First-principles data

Calculations on Ir3Ru (space group Imm2) with HSEsol+SOC yield an atomic volume of 13.6 A^3/atom.

With DFT (PBEsol), we obtain for Mo₃WTa (space group I4mm) a ρ0λ within the basal plane of 9.631 10⁻¹⁶ Ω m², a c-axis resistivity–mean free path product of 10.90 10⁻¹⁶ Ω m², a Poisson's ratio (Hill) of 0.296, a longitudinal sound velocity vl (polycrystalline) of 5.728 km s⁻¹, a S-wave velocity of the polycrystalline material of 3.086 km s⁻¹ and an elastic Debye temperature θD of 408.7 K.

Calculations on Hg₄CdMgTe₆ (space group P3m1) (biaxially strained by +1.5% in the (0001) plane, cell otherwise fixed) with r2SCAN meta-GGA yield a strain energy of 4.362 meV/atom and an avg. in-plane stress (+ = tension) of 1.271 GPa.

With r2SCAN meta-GGA, we obtain for Co₂Pd₃Mg (space group P-3m1) an atomic volume of 14.1 A^3/atom.

Calculations on ordered Mg₀.₅Zn₃.₅SO₃ (space group P3m1) with DFT (PBEsol) (remark: doubtful) yield a direction-averaged optical dielectric constant of 5.102 and a directionally averaged long-wavelength refractive index of 2.259.

With DFT (PBEsol), we obtain for Sn₂ZnLa (space group P4/nmm) an electronic DOS in a window of about ±0.2 eV centered on the Fermi energy of 0.452 states/eV per atom, an arithmetic mean of the Voigt and Reuss shear moduli of 36.65 GPa, a VRH Young's modulus of 91.95 GPa, an elastic stiffness coefficient c11 of 114.3 GPa, an elastic stiffness coefficient c12 of 43.14 GPa and an elastic stiffness coefficient c13 of 46.03 GPa.

With r2SCAN meta-GGA, we obtain for Cd2La2Sb2N (space group I4/mmm) (on the lattice of Mg2La2Sb2N) an electronic DOS in a window of about ±0.2 eV centered on the Fermi energy of 0.367 states/eV per atom.

Calculations on AlInCuLiTe₄ (space group I-4) (under uniaxial strain of +1% in the [110] direction) with DFT (PBEsol) yield a strain energy of 0.437 meV/atom and a longitudinal stress in uniaxial tension (+) or compression (−) of 0.475 GPa.

With DFT (PBEsol), we obtain for GaCuPdBa (space group R3m) (remark: doubtful) a c-axis Drude plasma frequency of 2.767 eV and a c-axis resistivity–mean free path product of 29.16 10⁻¹⁶ Ω m².

With r2SCAN meta-GGA, we obtain for AlGa₂Ti (space group I4/mmm) a ρ0λ within the basal plane of 14.80 10⁻¹⁶ Ω m² and a c-axis resistivity–mean free path product of 14.24 10⁻¹⁶ Ω m².

With HSE06 hybrid DFT, we obtain for rock-salt calcium selenide (space group Fm-3m) a calculated band gap of 3.03 eV. In experiments on it, the band gap is 3.85 eV.

Calculations on CdLiKS₂ (space group P2/c) with DFT-LDA yield a calculated smallest direct gap of 1.956 eV.